DFT results

PBEsol gives Co2Ni5 (Immm, orthorhombic) (+1% uniaxial strain along [100]) a lattice constant a of 2.465 Å, a unit cell dimension b of 3.446 Å, a unit cell dimension c of 17.15 Å, a density ρ of 9.377 g/cm^3, a ⟨d_NN⟩ of 2.438 Å and a smallest first-neighbour distance of nickel of 2.429 Å.
PET-OMat-S (machine-learned potential) gives Hf3GeO8 (P-4m2) (at 12 GPa) an atomic volume of 10.4 Å³ per atom.
PBE gives YGaAl4N6 (Cm, monoclinic) a density ρ of 4.061 g/cm^3, a ⟨d_NN⟩ of 1.927 Å, a lattice constant a of 17.07 Å, a unit cell dimension b of 3.245 Å, a unit cell dimension c of 5.177 Å and a ∠(a, c) of the conventional cell of 90.59 deg.
LDA predicts that cubic ReO3 (Pm-3m, cubic) (+1% uniaxial strain along [001]) has an atomic volume of 12.8 Å³ per atom. When unstrained ReO3 (Pm-3m) is measured, the volume is 13.02 Å³/atom (diffraction).
LDA gives α-TiNBr (Pmmn, orthorhombic) (-1.5% biaxial strain in the (001) plane) an atomic volume of 16.7 Å³ per atom. Measurements on unstrained TiNBr (Pmmn) find a volume of 18.26 Å³/atom (diffraction).
PET-OMat-S (machine-learned potential) gives NiTa2O6 (P-1, triclinic) (-1% biaxial strain in the (001) plane) an atomic volume of 12.8 Å³ per atom. In experiments on unstrained NiTa2O6 (P42/mnm), the volume is 11.33 Å³/atom (diffraction).
PBE+D3(BJ) gives TiSSe (P3m1, trigonal) (on the lattice of ZrSSe) a VRH shear modulus G of 16.37 GPa, a Hill Young's modulus E_H of 35.35 GPa, a C11 of 73.79 GPa, a C12 of 9.93 GPa and a C13 of -1.65 GPa.
PBEsol gives pyrite-type MgTe2 (-1.5% biaxial strain in the (111) plane) an E(ε) − E(0) of 3.432 meV atom⁻¹ and a direction-averaged in-plane stress σ_ip (positive for tension) of -1.300 GPa.
MACE-MPA-0 (machine-learned potential) predicts that rock-salt KBr (Fm-3m) (at 3 GPa) has an atomic volume of 32.3 Å³ per atom. When KBr (Fm-3m) at ambient pressure is measured, the volume is 35.94 Å³/atom (diffraction).
AM05 predicts that ordered Hf0.75Ti0.25B (Cmmm, orthorhombic) (on the lattice of Hf3TiC4) has a density of states within about 0.2 eV of the Fermi energy of 0.466 states/eV per atom.
r²SCAN predicts that RhGe (Pm-3m) has a density of states within about 0.2 eV of the Fermi energy of 1.111 states/eV per atom and an average Fermi velocity of 3.651 10⁵ m/s.
PBE predicts that cubic perovskite BaSnO3 (remark: without LO-TO splitting) has an ω_max(Γ) of 564 cm⁻¹. In experiments on it, the highest zone-centre phonon is 723 cm⁻¹ (cubic perovskite, single crystal, LO3 mode, flux-grown, far-IR spectroscopy).
r²SCAN+SOC gives MgCdHgSe3 (P3m1, trigonal) a hole effective mass (harmonic mean over directions) of 0.168 m_e.
PBEsol predicts that InGaSbAs (R3m, rhombohedral) has a Fermi-level density of states of 0.105 states/eV per atom.
PET-OMat-S (machine-learned potential) predicts that Pd12Sn3Sb (Pmm2, orthorhombic) has a formation energy from the elements of -0.47 eV/atom.
r²SCAN predicts that Pd2CoNiO4 (C2/m, monoclinic) has a magnetic moment per atom of 0.15 μ_B/atom.
optB86b-vdW predicts that ordered GaSe0.75S0.25 (P3m1, trigonal) (+1% biaxial strain in the (0001) plane) has a hole effective mass (harmonic mean over directions) of 0.211 m_e.
PBE gives Sc8InGaAl2N12 (P-1, triclinic) an atomic volume of 11.0 Å³ per atom.
MACE-MPA-0 (machine-learned potential) gives CrNiAs (P-62m, hexagonal) (-1.5% uniaxial strain along [11-20]) an E(ε) − E(0) of 1.649 meV atom⁻¹ and an applied uniaxial stress (σ > 0 for tension) of -2.622 GPa.
GLLB-SC predicts that CdInGaSe4 (I-4, tetragonal) (-1.5% biaxial strain in the (110) plane) has an electron band mass of 0.15 m_e.
PBEsol predicts that InAl5P2As4 (Pmm2, orthorhombic) (+2.4% biaxial strain in the (010) plane) has an atomic volume of 23.6 Å³ per atom.
r²SCAN predicts that GeFe2O4 (Fd-3m) (-1.2% biaxial strain in the (110) plane) has a magnetic moment per atom of 1.14 μ_B/atom.
Tersoff (force field) predicts that wurtzite ZnO (-2% uniaxial strain along [1-100]) has an atomic volume of 11.8 Å³ per atom. In the lab, unstrained ZnO (P63mc) shows a volume of 11.90 Å³/atom (293 K, diffraction).
rVV10 gives PbCdSeTe (R3m, rhombohedral) (on the lattice of PbZnSeTe) a ⟨d_NN⟩ of 2.799 Å and an average nearest-neighbor distance at the 4-coordinate Cd site of 2.788 Å.